Calculated properties

| crystal | space group | system | experimental value | functional | remark | result |
|---|---|---|---|---|---|---|
| palladium cobalt boride (PdCo2B) | Cmcm | - | - | PET-OMat-S (machine-learned potential) | - | B0 203 GPa |
| strontium bismuth oxide (SrBi2O6) | P-31m | under uniaxial strain of +3% in the [11-20] direction, other dimensions fixed | - | mBJ | - | median photon energy of the optical transitions 7.531 eV |
| Au-Zn-Sn compound Au8Zn2Sn | C2/m | - | - | DFT-HSE06 | - | formation energy from the elements -0.1 eV atom⁻¹ |
| titanium cobalt tin silicide (Ti4Co8Sn3Si) | R-3m | - | - | DFT-r2SCAN | doubtful: the average over energy may be far from the value at the Fermi level itself, and can even change the other way | electron spin polarization in an energy window around EF 86.43 % |
| molybdenum zirconium titanium oxide (MoZrTi2O8) | P422 | pressure: 1.5 GPa | - | DFT-r2SCAN | - | net spin moment 0.2 μB per atom |
| Hf-Nb-Sn compound Hf2NbSn | Cmcm | - | - | PET-OMat-S (machine-learned potential) | - | B0 123 GPa |
| iron telluride (Fe2Te) | C2/m | - | - | DFT-HSE06 | - | calculated band gap 0.0 eV |
| Ru-Pt-Al compound RuPtAl2 | Cmcm | - | - | mBEEF | doubtful: it includes the strain energy of another functional's geometry | E − E(P4/mmm order, 67% unlike pairs) 40.51 meV atom⁻¹ |
| rhenium silicide (Re3Si) | Fm-3m | - | - | DFT-r2SCAN | - | B0 338 GPa |
| D024 TiPt3 | P63/mmc | -2% biaxial strain in the (0001) plane | unstrained TiPt3 (P-3m1): volume = 14.61 Å³/atom (diffraction) | MEAM (force field) | - | average volume per atom 15 A^3/atom |
| Na2HgSiSSe3 | Cm | - | - | r2SCANh | - | strong-absorption edge at α = 10 × 10⁴ cm⁻¹ 3.010 eV; optical reflectance for 589 nm light 19.51 %; n(589 nm) 2.582; imaginary part of the refractive index at 589 nm 0.000; n(193 nm) 2.229; imaginary part of the refractive index at 193 nm 1.174 |
| TaSbRh6 | P4/mmm | -3.6% uniaxial strain along [110] | - | MACE-MPA-0 (machine-learned potential) | - | average volume per atom 15 A^3/atom |
| rubidium sodium lead antimonide (RbNaPb2Sb2) | P3m1 | - | - | DFT-HSE06 | - | average volume per atom 37 A^3/atom |
| SrCaMgGa7 | P-4m2 | - | - | DFT (LDA) | doubtful | DOS near EF (about ±0.4 eV) 0.247 states/eV per atom |
| Cd5HgS5Te | P3m1 | - | - | Stillinger-Weber (force field) | - | G_Hill 33.05 GPa; VRH Young's modulus 83.74 GPa; elastic modulus C11 106.4 GPa; elastic modulus C12 39.01 GPa; elastic modulus C13 34.56 GPa; elastic modulus C33 109.6 GPa |
| Ta-Ti-W compound TaTiW2 | Fm-3m | - | - | DFT (LDA) | - | DOS near EF (about ±0.4 eV) 1.141 states/eV per atom |